Crystal; Space group; Case; Functional; Remark; Computed band gap [eV]; measured
w-indium nitride; -; -; rVV10; -; 0.00; band gap 0.7 eV (approximate)
Ag2VI3O11; Pbca; geometry from r2SCAN plus rVV10 nonlocal correlation; B3LYP; -; 2.36; -
zircon-type dysprosium vanadate; -; at the r2SCAN geometry; HSE06; 4f levels left out; 4.47; band gap 3.65 eV (powder, diffuse reflectance)
cubic magnesium silicide; -; at the r2SCAN geometry; HSE06; -; 0.56; band gap 0.77 eV (cubic)
Tb4GaSbS9; Aea2; -; r2SCAN0; 4f levels left out; 4.07; band gap 2.44 eV (orthorhombic)
TlPbI3; Cmcm; on the r2SCAN+rVV10 structure; G0W0@PBE; -; 3.13; band gap 2.23 eV (powder, 295 K, diffuse reflectance)
Cr3Si; Pm-3n; -; PBEsol; -; 0.00; band gap 0 eV (A15, metallic, no gap)
Rb2AgVS4; Fddd; -; HSE06; -; 2.41; -